Simulation summary

At the PBE level, CsCl-type MnHg (+3% isotropic strain within the (111) plane) shows a volume of 19 Å³/atom. As measured, unstrained MnHg (Pm-3m) has a volume of 18.21 Å³/atom (diffraction).
According to LDA, Ga3NAs2 (space group P3m1) has a volume of 18 Å³/atom.
According to PBEsol, KLaAu4O8 (space group I-4) (remark: doubtful) has a m$_e$* of 1.34 mₑ.
According to PBE, a nanosheet of MoSeTe has a ΔE$_f$ of -0.4 eV/atom.
According to PBEsol, CoPtPdZn (space group Pmm2) has a net magnetization of 0.6 μ_B/atom.
According to PBE, ScBiO2Te (space group I4mm) (-3% biaxial strain in the (110) plane) has a ΔE vs. the undeformed cell of 17.48 meV/atom and a ⟨σ$_∥$⟩ (tension positive) of -5.250 GPa.
At the LDA level, GaAl$_3$As$_4$ (space group Cm) shows a lowest Γ-point phonon frequency excluding acoustic modes (imaginary reported as negative) of 63.08 1/cm.
According to rev-vdW-DF2, LiInO$_2$ (space group P4/mmm) has a lowest Γ-point phonon frequency excluding acoustic modes (imaginary reported as negative) of -400.7 1/cm.